Lu2CS (P63/mmc); vdW-DF-cx; average volume per atom 17.2 Å³/atom
Mn₂CoSn (F4̄3m, cubic), +2% biaxial strain in the (111) plane; DFT-r2SCAN; unit-cell parameter a 6.262 Å; density 7.782 g/cm3; mean NN distance 2.631 Å; distance from tin to the closest atom in its first coordination shell 2.663 Å; longest Sn bond length in the first coordination shell 2.728 Å; strain along the (111) plane normal -1.214 %; vs measured: unstrained Mn2CoSn (F-43m): a = 6.059 Å (polycrystal, powder XRD)
KNaCdSnS₄ (I4̄, tetragonal); DFT-r2SCAN; softest optical mode frequency at q = 0 (negative if unstable) 71.28 1/cm
CaAg₄Sb₂ (R3̄m, rhombohedral); N12-SX; calculated bandgap 0.00 eV